Calculated properties

## AgCuAs₂S₂ (space group Pmn2₁), biaxially strained by -0.5% in the (001) plane
GGA-PBE results
lattice parameter along the a axis: 3.867 Å
unit-cell edge length b: 11.82 Å
unit-cell edge length c: 5.726 Å
density ρ: 4.891 g/cm³
mean NN distance: 2.323 Å
d_min(S–first shell): 2.249 Å

## Li₂Cu₂NCl (space group Immm), biaxially strained by +1.5% in the (010) plane
GGA-PBEsol results
lattice parameter along the a axis: 4.045 Å
unit-cell edge length b: 8.291 Å
unit-cell edge length c: 11.59 Å
density ρ: 3.253 g/cm³
mean NN distance: 1.939 Å
d_min(Li–first shell): 1.993 Å

## W₃MoO₁₂ (space group I4mm), at 12 GPa
GGA-PBEsol results
lattice parameter along the a axis: 7.409 Å
unit-cell edge length c: 7.660 Å
density ρ: 6.630 g/cm³
mean NN distance: 1.810 Å
d_min(Mo–first shell): 1.730 Å
maximum first-shell Mo–neighbour separation r_max: 1.864 Å

## AlBN2 (space group P3m1), +3% biaxial strain in the (0001) plane
r²SCAN results
lattice parameter along the a axis: 2.926 Å
unit-cell edge length c: 18.53 Å
density ρ: 3.180 g/cm³
mean NN distance: 1.678 Å
d_min(N–first shell): 1.512 Å
maximum first-shell N–neighbour separation r_max: 1.887 Å

## TiW (space group Cmmm)
GGA-PBEsol results
lattice parameter along the a axis: 3.141 Å
unit-cell edge length b: 4.519 Å
unit-cell edge length c: 4.407 Å
density ρ: 12.30 g/cm³
mean NN distance: 2.706 Å
d_min(Ti–first shell): 2.706 Å

## PbSiCSn (space group P3m1), at 4.5 GPa
rev-vdW-DF2 results
lattice parameter along the a axis: 3.292 Å
unit-cell edge length c: 25.64 Å
density ρ: 7.577 g/cm³
mean NN distance: 2.297 Å
d_min(Sn–first shell): 2.110 Å
maximum first-shell Sn–neighbour separation r_max: 3.522 Å

## In₅Sc₃N₈ (space group Cmm2)
GGA-PBEsol results
lattice parameter along the a axis: 6.996 Å
unit-cell edge length b: 7.000 Å
unit-cell edge length c: 9.803 Å
density ρ: 5.680 g/cm³
mean NN distance: 2.121 Å

## Ti₂PtCu (space group P4/mmm)
GGA-PBEsol results
lattice parameter along the a axis: 3.142 Å
unit-cell edge length c: 5.944 Å
density ρ: 10.03 g/cm³
mean NN distance: 2.657 Å

## Pd2HgAg (space group C2/m), +1% biaxial strain in the (010) plane
GGA-PBE results
lattice parameter along the a axis: 9.443 Å
unit-cell edge length b: 2.953 Å
unit-cell edge length c: 5.092 Å
density ρ: 12.43 g/cm³
mean NN distance: 2.865 Å
d_min(Ag–first shell): 2.869 Å

## Sr₂FeVO₆ (space group P4/mmm), at 16 GPa
GGA-PBEsol results
lattice parameter along the a axis: 3.727 Å
unit-cell edge length c: 7.358 Å
density ρ: 6.141 g/cm³
mean NN distance: 1.991 Å
d_min(V–first shell): 1.817 Å
maximum first-shell V–neighbour separation r_max: 1.864 Å

## AlB₂As₃ (space group P3̄m1)
PBE+D3(BJ) results
lattice parameter along the a axis: 3.363 Å
unit-cell edge length c: 19.86 Å
density ρ: 4.666 g/cm³
mean NN distance: 2.084 Å

## PbGePBr (space group Pmn2₁), biaxially strained by -2% in the (010) plane
rev-vdW-DF2 results
lattice parameter along the a axis: 3.793 Å
unit-cell edge length b: 11.66 Å
unit-cell edge length c: 4.527 Å
density ρ: 6.483 g/cm³
mean NN distance: 2.652 Å
d_min(P–first shell): 2.382 Å

## InLiH2F2 (space group R3m), at 4 GPa
GGA-PBEsol results
lattice parameter along the a axis: 3.824 Å
unit-cell edge length c: 14.52 Å
density ρ: 4.384 g/cm³
mean NN distance: 1.881 Å
d_min(In–first shell): 1.733 Å
maximum first-shell In–neighbour separation r_max: 1.733 Å

## TaVO₅ (space group P2/m)
GGA-PBEsol results
lattice parameter along the a axis: 6.519 Å
unit-cell edge length b: 3.609 Å
unit-cell edge length c: 7.471 Å
density ρ: 5.989 g/cm³
mean NN distance: 1.819 Å
β (conventional cell): 100.2 degrees

## LiAu₂Sb₂ (space group I4/mmm), at 1 GPa
GGA-PBE results
remark: doubtful
lattice parameter along the a axis: 4.548 Å
unit-cell edge length c: 12.15 Å

## LaLuO3 (space group Pnma)
GGA-PBEsol results
lattice parameter along the a axis: 5.981 Å
unit-cell edge length b: 8.329 Å
unit-cell edge length c: 5.784 Å
density ρ: 8.342 g/cm³
mean NN distance: 2.229 Å

## WMoS₂Se₂ (space group P6̄m2), at 8 GPa
PBE+D3(BJ) results
lattice parameter along the a axis: 3.145 Å
unit-cell edge length c: 11.72 Å
density ρ: 8.296 g/cm³
mean NN distance: 2.444 Å
d_min(Se–first shell): 2.502 Å
maximum first-shell Se–neighbour separation r_max: 2.502 Å

## α-Sn (space group Fd-3m)
GGA-PBEsol results
lattice parameter along the a axis: 6.523 Å
density ρ: 5.683 g/cm³
mean NN distance: 2.824 Å
lab value: a = 6.49 Å (grey, 293 K), density 5.77 g/cm³ (α (gray), 293 K)

## GeSi₇ (space group R3m), biaxially strained by -1.5% in the (0001) plane
GGA-PBEsol results
lattice parameter along the a axis: 3.805 Å
unit-cell edge length c: 38.07 Å
density ρ: 2.810 g/cm³
mean NN distance: 2.341 Å
d_min(Ge–first shell): 2.355 Å
maximum first-shell Ge–neighbour separation r_max: 2.395 Å

## HfZr₃Mo₂N₆ (space group P3̄m1), biaxially strained by +0.5% in the (112̄0) plane
GGA-PBEsol results
lattice parameter along the a axis: 3.018 Å
unit-cell edge length c: 17.33 Å
density ρ: 8.886 g/cm³
mean NN distance: 2.234 Å
d_min(Zr–first shell): 2.299 Å
maximum first-shell Zr–neighbour separation r_max: 2.319 Å

## trigonal Te (space group P3121), -0.5% biaxial strain in the (0001) plane
GGA-PBE results
lattice parameter along the a axis: 4.492 Å
unit-cell edge length c: 5.974 Å
density ρ: 6.088 g/cm³
mean NN distance: 2.895 Å
d_min(Te–first shell): 2.895 Å
maximum first-shell Te–neighbour separation r_max: 2.895 Å
lab value: unstrained Te (hexagonal-rhombohedral, metallic, P3121): density 6.24 g/cm³; unstrained Te (trigonal, P3121): a = 4.46 Å

## ruthenium diboride (space group Pmmn), -1.6% [100] uniaxial strain
GGA-PBEsol results
lattice parameter along the a axis: 2.804 Å
unit-cell edge length b: 4.650 Å
unit-cell edge length c: 4.031 Å
density ρ: 7.753 g/cm³
mean NN distance: 1.923 Å
d_min(B–first shell): 1.805 Å
lab value: RuB2 (orthorhombic, Pmmn): a = 4.646, b = 2.866, c = 4.046 Å (powder XRD, on the paper's own axes); unstrained RuB2 (Pmmn): density 7.567 g/cm³ (X-ray)

## orthorhombic nickel monogermanide (space group Pnma)
GGA-PBE results
lattice parameter along the a axis: 5.392 Å
unit-cell edge length b: 3.484 Å
unit-cell edge length c: 5.837 Å
density ρ: 7.954 g/cm³
mean NN distance: 2.353 Å
d_min(Ni–first shell): 2.353 Å
lab value: a = 5.4, b = 3.45, c = 5.85 Å (powder, X-ray diffraction, on the paper's own axes)

## Eu₃MnFeC₆ (space group P6₃/m)
PBE+U results
lattice parameter along the a axis: 8.237 Å
unit-cell edge length c: 5.262 Å

## WMoO₆, 2D form
LDA results
remark: doubtful
lattice parameter along the a axis: 3.720 Å
unit-cell edge length b: 3.739 Å
mean NN distance: 1.795 Å

## Ti₂Se₃Te (space group P3m1), biaxially strained by +0.5% in the (0001) plane
PBE+D3(BJ) results
lattice parameter along the a axis: 3.510 Å
unit-cell edge length c: 12.61 Å
density ρ: 5.681 g/cm³
mean NN distance: 2.596 Å
d_min(Ti–first shell): 2.523 Å
maximum first-shell Ti–neighbour separation r_max: 2.796 Å

## EuHgCl₄ (space group I4₁/a)
PBE+U results
lattice parameter along the a axis: 6.866 Å
unit-cell edge length c: 14.55 Å

## Nb₄S₃Se₅ (space group P3m1), biaxially strained by +3% in the (0001) plane
PBE+D3(BJ) results
lattice parameter along the a axis: 3.479 Å
unit-cell edge length c: 23.61 Å
density ρ: 5.788 g/cm³
mean NN distance: 2.550 Å
d_min(Nb–first shell): 2.484 Å
maximum first-shell Nb–neighbour separation r_max: 2.627 Å

## Fe₂SO₄ (space group P2₁/c)
PBE+U results
lattice parameter along the a axis: 6.842 Å
unit-cell edge length b: 6.634 Å
unit-cell edge length c: 10.97 Å
β (conventional cell): 128.3 degrees

## CdZnO2 (space group R3m)
GGA-PBEsol results
lattice parameter along the a axis: 3.355 Å
unit-cell edge length c: 16.96 Å
density ρ: 6.320 g/cm³
mean NN distance: 2.012 Å
shortest distance between cadmium and a neighbouring atom: 2.155 Å

## WMoTe₄ (space group Cm)
PBE+D3(BJ) results
lattice parameter along the a axis: 13.86 Å
unit-cell edge length b: 3.508 Å
unit-cell edge length c: 6.077 Å
density ρ: 8.977 g/cm³
mean NN distance: 2.718 Å
β (conventional cell): 98.42 degrees

## Pt₄GeSi₃ (space group Pm), biaxially strained by -0.5% in the (010) plane
GGA-PBEsol results
lattice parameter along the a axis: 5.599 Å
unit-cell edge length b: 3.646 Å
unit-cell edge length c: 5.942 Å
density ρ: 12.83 g/cm³
mean NN distance: 2.426 Å
d_min(Ge–first shell): 2.499 Å